Compound  Space group  System  Method  Remark  Result  experimental value
(110) orthorhombic lanthanum aluminum oxide La3AlO6 surface  Cmc21, #36  atoms: as cut  r2SCAN+rVV10  -  semilocal ionisation energy 5.58 eV; semilocal electron affinity 0.90 eV  -
(100) rock-salt PbPo surface  -  against: InP  r2SCAN+rVV10  -  semilocal ionisation energy 4.77 eV; semilocal electron affinity 4.19 eV  -
Cd2ZnO3  Imm2  (100) surface  r2SCAN+D3  -  semilocal ionisation energy 5.80 eV; semilocal electron affinity 5.58 eV  -
BeCr2O4  Pnma  (121) surface  r2SCAN+rVV10  -  semilocal ionisation energy 6.09 eV; semilocal electron affinity 3.49 eV  -
(010) orthorhombic BaSi2 surface  -  -  DFT-r2SCAN  -  semilocal ionisation energy 3.96 eV; semilocal electron affinity 2.95 eV  BaSi2 (Pnma): electron affinity 3.2 eV (film)
(10-1) monoclinic sodium zirconium telluride Na2ZrTe3 surface  C2/m, #12  atoms: as cut  r2SCAN+rVV10  -  semilocal ionisation energy 4.68 eV; semilocal electron affinity 3.73 eV  -
(11-20) wurtzite CdSe surface  -  atoms: as cut  DFT-r2SCAN  -  semilocal ionisation energy 5.35 eV; semilocal electron affinity 4.26 eV  CdSe (P63mc): electron affinity 4.95 eV (approximate value); CdSe (wurtzite, P63mc): ionisation energy 6.62 eV (photothreshold)
(0001) rhombohedral magnesium zirconium oxide MgZrO3 surface  R-3, #148  -  DFT-r2SCAN  about 1.3 eV more on a face of like energy  semilocal ionisation energy 6.06 eV; semilocal electron affinity 0.96 eV  -
(100) tetragonal TaBO4 surface  I41/amd, #141  against: SiC  DFT-r2SCAN  -  semilocal ionisation energy 8.16 eV; semilocal electron affinity 4.12 eV; barrier for electrons from cubic SiC without a hybrid 0.36 eV; barrier for holes from cubic SiC without a hybrid 1.97 eV; limiting barrier from cubic SiC without a hybrid 0.36 eV  -
(001) orthorhombic cesium platinum arsenide Cs2PtAs2 surface  Cmcm, #63  -  DFT-r2SCAN  -  semilocal ionisation energy 3.34 eV; semilocal electron affinity 2.24 eV  -
(011) orthorhombic antiperovskite Ba3SiO surface  -  -  r2SCAN+rVV10  from the mean of two faces 0.5 eV apart  semilocal ionisation energy 2.52 eV; semilocal electron affinity 2.10 eV  -
(110) tetragonal barium strontium titanium oxide Ba2SrTi2O7 surface  I4/mmm, #139  -  r2SCAN+rVV10  -  semilocal ionisation energy 5.81 eV; semilocal electron affinity 3.44 eV  -
(100) monoclinic barium bismuth oxide Ba2Bi2O5 surface  P21/c, #14  against: water  DFT-r2SCAN  -  semilocal ionisation energy 4.89 eV; semilocal electron affinity 2.57 eV  -
(10-1) monoclinic magnesium cadmium sulfide Mg2CdS3 surface  C2/m, #12  -  r2SCAN+rVV10  -  semilocal ionisation energy 5.37 eV; semilocal electron affinity 3.16 eV  -
(001) monoclinic Tl2TeO2F4 surface  C2/m, #12  -  r2SCAN+rVV10  the crystal distorts in a learned potential  semilocal ionisation energy 6.63 eV; semilocal electron affinity 3.47 eV  -
(110) tetragonal magnesium mercury telluride MgHgTe2 surface  I-42d, #122  -  r2SCAN+rVV10  about 0.3 eV more on a face of like energy  semilocal ionisation energy 5.57 eV; semilocal electron affinity 4.18 eV  -